Formula  Symmetry  Theory  Remark  Volume [Å³/atom]  experiment
trigonal Cr5S6  -  DFT (PBEsol)  not the ground state  14.6  volume = 16.21 Å³/atom (diffraction)
PdRaCl6  R-3m  HSE06 hybrid DFT  -  27.4  -